Computed values

RuPSe (space group P21/c), at 12 GPa
functional: GGA-PBEsol
remark: without LO-TO splitting
highest-frequency Γ mode without LO–TO splitting: 433 cm^-1

PbCdSn$_{2}$Se$_{4}$ (space group Pmmm)
functional: GGA-PBEsol
remark: without LO-TO splitting
highest-frequency Γ mode without LO–TO splitting: 143 cm^-1

RbIBr$_{2}$ (space group P6$_{3}$/mmc)
functional: HISS
remark: without LO-TO splitting
highest-frequency Γ mode without LO–TO splitting: 210 cm^-1

Ba$_{10}$CaLa (space group I4/mmm)
functional: GGA-PBEsol
remark: without LO-TO splitting
highest-frequency Γ mode without LO–TO splitting: 113 cm^-1

Au$_{2}$Cu$_{3}$AgIn$_{2}$ (space group C222)
functional: SevenNet-l3i5 (machine-learned potential)
remark: without LO-TO splitting
highest-frequency Γ mode without LO–TO splitting: 163 cm^-1

full-Heusler CrCo$_{2}$Al, ε$_{biax}$ = +1% in the (001) plane
functional: r²SCAN
remark: without LO-TO splitting
highest-frequency Γ mode without LO–TO splitting: 362 cm^-1

Sc$_{4}$B$_{2}$SbTe (space group P$\bar{6}$m2)
functional: SevenNet-0 (machine-learned potential)
remark: without LO-TO splitting
highest-frequency Γ mode without LO–TO splitting: 403 cm^-1

PbS2 (space group Pa-3)
functional: GGA-PBEsol
remark: without LO-TO splitting
highest-frequency Γ mode without LO–TO splitting: 483 cm^-1

Fe4Al3 (space group I4/mmm), +3% uniaxial strain along [001]
functional: GGA-PBEsol
remark: without LO-TO splitting
highest-frequency Γ mode without LO–TO splitting: 360 cm^-1

SnS$_{2}$ (space group R$\bar{3}$m), ε$_{biax}$ = -0.8% in the (0001) plane
functional: r2SCAN+D3(BJ)
remark: without LO-TO splitting
highest-frequency Γ mode without LO–TO splitting: 368 cm^-1
observed: unstrained SnS2 (P-3m1): highest zone-centre phonon = 339 cm⁻¹ (single crystal, room-temperature far-infrared reflectivity)

α-AlAsO$_{4}$, ε$_{biax}$ = +0.75% in the (0001) plane
functional: PET-OMat-S (machine-learned potential)
remark: without LO-TO splitting
highest-frequency Γ mode without LO–TO splitting: 987 cm^-1

wurtzite SiGe
functional: PET-OMat-S (machine-learned potential)
remark: without LO-TO splitting
highest-frequency Γ mode without LO–TO splitting: 398 cm^-1
observed: Si0.5Ge0.5 (diamond-type random alloy, Fd-3m): highest zone-centre phonon = 490 cm⁻¹ (film, 300 K, Raman scattering)

Ge2N2O (space group Cmc21), +1.6% biaxial strain in the (001) plane
functional: r²SCAN
remark: without LO-TO splitting
highest-frequency Γ mode without LO–TO splitting: 903 cm^-1

SrY$_{2}$F$_{8}$ (space group C2/m), -1.5% uniaxial strain parallel to [001]
functional: GGA-PBEsol
remark: without LO-TO splitting
highest-frequency Γ mode without LO–TO splitting: 452 cm^-1

BaIrNiCu (space group R3m), ε$_{biax}$ = +0.8% in the (0001) plane
functional: GGA-PBEsol
remark: without LO-TO splitting
highest-frequency Γ mode without LO–TO splitting: 235 cm^-1

ZrSe$_{2}$Br$_{2}$ (space group C2/m)
functional: MACE-MPA-0+D3(BJ) (machine-learned potential)
remark: without LO-TO splitting
highest-frequency Γ mode without LO–TO splitting: 274 cm^-1

CaIn$_{2}$SnO$_{6}$ (space group R3), pressurized to 12 GPa
functional: GGA-PBEsol
remark: without LO-TO splitting
highest-frequency Γ mode without LO–TO splitting: 656 cm^-1

Zn4SSeTe2 (space group R3m)
functional: r²SCAN
remark: without LO-TO splitting
highest-frequency Γ mode without LO–TO splitting: 306 cm^-1

Zn$_{4}$SSe$_{2}$Te (space group P$\bar{4}$m2)
functional: Stillinger-Weber (force field)
remark: without LO-TO splitting
highest-frequency Γ mode without LO–TO splitting: 423 cm^-1

LaAu$_{2}$Ge$_{2}$ (space group I4/mmm)
functional: MACE-MPA-0 (machine-learned potential)
remark: without LO-TO splitting
highest-frequency Γ mode without LO–TO splitting: 234 cm^-1

alpha-N (space group Pa$\bar{3}$), pressurized to 3 GPa
functional: r2SCAN+D3(BJ)
remark: without LO-TO splitting
highest-frequency Γ mode without LO–TO splitting: 2429 cm^-1
observed: N2 (Pa-3) at ambient pressure: highest zone-centre phonon = 2328 cm⁻¹ (Raman)

NaNiCl3 (space group R-3)
functional: GGA-PBEsol
remark: without LO-TO splitting
highest-frequency Γ mode without LO–TO splitting: 271 cm^-1

BePbS2 (space group Pmc21)
functional: HSE
remark: without LO-TO splitting
highest-frequency Γ mode without LO–TO splitting: 572 cm^-1

RbSrIrH6 (space group F-43m), on the lattice of CsSrIrH6
functional: GGA-PBEsol
remark: without LO-TO splitting
highest-frequency Γ mode without LO–TO splitting: 1986 cm^-1

MgGeP$_{2}$ (space group I$\bar{4}$2d)
functional: r2SCAN+D3(BJ)
remark: without LO-TO splitting
highest-frequency Γ mode without LO–TO splitting: 397 cm^-1

La$_{2}$Si$_{2}$O$_{7}$ (space group C2/m), constrained to the La$_{2}$Ti$_{2}$O$_{7}$ lattice
functional: GGA-PBEsol
remark: without LO-TO splitting
highest-frequency Γ mode without LO–TO splitting: 920 cm^-1

Mg$_{3}$GaC (space group Pm$\bar{3}$m)
functional: WC
remark: without LO-TO splitting
highest-frequency Γ mode without LO–TO splitting: 568 cm^-1

half-Heusler LuPdBi (space group F-43m)
functional: GGA-PBEsol
remark: without LO-TO splitting
highest-frequency Γ mode without LO–TO splitting: 148 cm^-1

Ca$_{2}$LaTaO$_{6}$ (space group R$\bar{3}$), pressurized to 5 GPa
functional: r²SCAN
remark: without LO-TO splitting
highest-frequency Γ mode without LO–TO splitting: 792 cm^-1

GeBi$_{2}$SeTe$_{3}$ (space group R3m)
functional: r2SCAN+rVV10
remark: without LO-TO splitting
highest-frequency Γ mode without LO–TO splitting: 183 cm^-1

NaAlSe$_{2}$ (space group C2), -2.4% uniaxial strain parallel to [010]
functional: r²SCAN
remark: without LO-TO splitting
highest-frequency Γ mode without LO–TO splitting: 443 cm^-1

Hg$_{4}$ZnS$_{4}$Se (space group R3m)
functional: r²SCAN
remark: without LO-TO splitting
highest-frequency Γ mode without LO–TO splitting: 312 cm^-1